First-principles data

Q: What does r2SCAN meta-GGA give for HfZrCoNi (Amm2)?
A: The minimum optical phonon frequency ω$_{min}$ at the Γ point (imaginary modes negative) is 106.3 cm-1.

Q: What does HSE12 give for Ag2ZnSiS2Se2 (Fmm2) (on the lattice of Ag2ZnGeS2Se2)?
A: The calculated bandgap is 1.82 eV.

Task: estimate the r²SCAN+D3(BJ) result for tetragonal silver zinc phosphate (I$\bar{4}$, no. 82) (biaxially strained by -1.6% in the (001) plane).
Answer: cell volume per atom 13.9 Å^3/atom
When unstrained AgZnPO4 (P21/c) is measured, the volume is 14.08 Å³/atom (296 K, diffraction).

Task: estimate the r2SCAN meta-GGA result for In4S4TeSe (Imm2).
Answer: mean clamped-ion dielectric constant 4.965 and direction-averaged n(0) 2.228

Task: estimate the DFT (PBEsol) result for CdS (R3m).
Answer: minimum optical phonon frequency ω$_{min}$ at the Γ point (imaginary modes negative) 29.65 cm-1, κ$_l$,avg (300 K) 11.88 W m⁻¹ K⁻¹, lattice contribution to the thermal conductivity normal to the c axis at 300 K 12.15 W m⁻¹ K⁻¹ and direction-averaged lattice contribution to the thermal conductivity at 300 K with every element isotopically pure 12.41 W m⁻¹ K⁻¹
Experiment gives CdS (P63mc) a thermal conductivity of 20 W/(m K) (300 K, approximate). Experiment gives CdS (greenockite, P63mc) a thermal conductivity of 14 W/(m K) (in the basal plane).

Q: What does r2SCAN meta-GGA give for CsRbPdCl4 (Pmmm)?
A: The cell volume per atom is 35.2 Å^3/atom.

Q: What does r2SCAN meta-GGA give for trigonal CdMg$_5$O$_6$ (P$\bar{3}$m1, no. 164) (with the lattice vectors of Mg$_5$ZnO$_6$)?
A: The calculated minimum direct band gap is 3.538 eV.

Q: What does AM05 give for tetragonal NbPd$_4$ (I4/m, no. 87) (biaxially strained by -1% in the (001) plane)?
A: The density of states N(E) averaged over approximately E$_F$ ± 0.2 eV is 0.786 states/eV per atom, the energy difference ΔE with respect to the unstrained lattice is 2.178 meV per atom and the ⟨σ$_∥$⟩ (tension positive) is -2.334 GPa.

Q: What does MACE-MPA-0 (machine-learned potential) give for rhombohedral Pd$_3$Si$_2$ (R$\bar{3}$m, no. 166) (biaxially strained by +2.4% in the (0001) plane)?
A: The minimum optical phonon frequency ω$_{min}$ at the Γ point (imaginary modes negative) is 53.08 cm-1.

Q: What does PET-OMat-S (machine-learned potential) give for B19 TiPt (Pmma) (+1.12% shear strain between [100] and [010])?
A: The energy difference ΔE with respect to the unstrained lattice is 0.342 meV per atom and the stress in shear is 0.637 GPa.

Task: estimate the HSE06 hybrid DFT result for orthorhombic ordered Ba$_{0.25}$Sr$_{0.75}$S (Cmmm, no. 65).
Answer: calculated minimum direct band gap 3.325 eV, hole effective mass (harmonic mean over directions) 0.548 m_e, Hill-averaged shear modulus G$_H$ 31.57 GPa, E$_{VRH}$ 78.06 GPa, ν$_{VRH}$ 0.236 and isotropic aggregate V$_P$ 4.903 km s⁻¹

Task: estimate the DFT (PBEsol) result for tetragonal GaRu$_8$ (I4/mmm, no. 139) (remark: without LO-TO splitting).
Answer: maximum zone-center phonon frequency (no LO-TO splitting) 256 cm-1

Task: estimate the HSE03+SOC result for tetragonal ordered Ta$_{0.5}$Nb$_{1.5}$Se (P4mm, no. 99).
Answer: density of states N(E) averaged over approximately E$_F$ ± 0.4 eV 0.479 states/eV per atom

Task: estimate the BEEF-vdW result for orthorhombic zirconium monoboride (Cmcm, no. 63).
Answer: cell volume per atom 13.5 Å^3/atom

Q: What does HSE12s give for NSe (C2/c) (at 0.5 GPa)?
A: The calculated minimum direct band gap is 2.708 eV.

Q: What does r2SCAN meta-GGA give for rhombohedral InSbSn$_2$ (R3m, no. 160)?
A: The in-plane ρλ product is 13.99 10⁻¹⁶ Ω m² and the out-of-plane (c-axis) ρλ product is 8.128 10⁻¹⁶ Ω m².

Q: What does SCAN give for trigonal As$_2$LaPt$_2$Sr (P$\bar{3}$m1, no. 164) (remark: doubtful: it includes the strain energy of another functional's geometry)?
A: The formation energy from the elements is -1.40 eV/atom.

Task: estimate the LAK result for stannite-type copper zinc germanium selenide (-3.6% [100] uniaxial strain).
Answer: calculated bandgap 0.35 eV
Measurements on unstrained Cu2ZnGeSe4 (I-4) find a band gap of 1.38 eV (powder, diffuse reflectance).

Q: What does PBEsol+D3(BJ) give for C2ClNO (P-1)?
A: The cell volume per atom is 16.8 Å^3/atom.

Q: What does MS-B86bl give for monoclinic Al$_3$CoCu$_2$ (C2/m, no. 12) (remark: doubtful: it includes the strain energy of another functional's geometry)?
A: The mixing enthalpy with respect to Pm$\bar{3}$m CoAl and Pm$\bar{3}$m CuAl is -13.63 meV per atom.

Task: estimate the HSE06 hybrid DFT result for monoclinic lutetium pyrogermanate (C2/m, no. 12).
Answer: θ$_D$^el 407.3 K

Q: What does DFT (PBEsol) give for rhombohedral BeBi$_2$K$_4$ (R$\bar{3}$m, no. 166)?
A: The Hill-averaged shear modulus G$_H$ is 4.79 GPa, the E$_{VRH}$ is 12.78 GPa, the single-crystal elastic constant C11 is 22.77 GPa, the single-crystal elastic constant C12 is 8.16 GPa, the single-crystal elastic constant C13 is 5.31 GPa and the single-crystal elastic constant C33 is 33.77 GPa.

Task: estimate the M08-SO result for Ba3SrNb2O9 (P-3m1) (-1.2% biaxial strain in the (0001) plane).
Answer: calculated bandgap 7.46 eV

Task: estimate the HSE06 hybrid DFT result for monoclinic Rb$_2$ScSe$_4$Y (P2/m, no. 10) (-1.2% [001] uniaxial strain).
Answer: calculated bandgap 2.57 eV